DFT results

1. Ca2Hf7O16 in No. 148: r²SCAN, at 300 K with vibrations mean atomic volume at T = 300 K (r²SCAN, lattice vibrations included) 12.31 Å3/atom; vs experiment: volume 12.21 Å³/atom (diffraction)